Computed values

Compound, Symmetry, System, experiment, Method, Remark, Result
Hf3Ti3N4O6, "Amm2, no. 38", "F substituting for O (F(O)) (next to 1 Hf and 2 Ti), site fraction 1/18", -, r2SCAN+D3(BJ), doubtful: it includes the strain energy of another functional's geometry, substitution energy 0.1 eV
Ba3N, "P63/mcm, no. 193", -, -, vdW-DF-C09, -, DOS near E_F (about ±0.4 eV) 0.628 states/eV per atom
Sn2GeSi, R3m, "Sb substituting for Sn (next to 1 Si and 3 Sn), 1 in 14", -, PET-OMat-S (machine-learned potential), -, substitution energy 0.1 eV
CsKCl2, "Cmcm, no. 63", -, -, DFT-LDA, -, calculated bandgap energy 4.2 eV
HfSiO4, Cmmm, "Zr substituting for Hf, 1 in 4", -, PET-OMAD-S (machine-learned potential), -, substitution energy 0.4 eV
TiAs, P63/mmc, "(11-20) surface, 9.1 Å film", -, GGA-PBE, -, DOS near E_F (about ±0.2 eV) 0.799 states/eV per atom
fcc indium, -, "(001) facet, slab thickness = 14.4 Å", In (I4/mmm): mean surface energy = 0.6 J/m², GGA-PBE, -, specific surface energy 0.3 J m⁻²
GeSi2N4, "P21/m, no. 11", "(010) facet, slab thickness = 7.4 Å", -, HSE06@PBE, -, electron affinity 4.4 eV
CuAl2-type Ta2Ni, I4/mcm, -, volume = 15.55 Å³/atom (diffraction), EAM (force field), -, average volume per atom 15 Å3/atom
titanium dioxide (TiO2), "P42/nmc, no. 137", -, "TiO2 (P42/mnm): volume = 10.39 Å³/atom (300 K, diffraction)", SevenNet-0 (machine-learned potential), -, average volume per atom 10 Å3/atom
rock-salt TiN, Fm-3m, "neutral N vacancy, 32-atom cell, Ti-rich", -, MACE-MPA-0 (machine-learned potential), -, E_f -1.0 eV
CrZrN2, "P4/mmm, no. 123", "(110) facet, slab thickness = 4.4 Å", -, GGA-PBEsol, -, specific surface energy 1.3 J m⁻²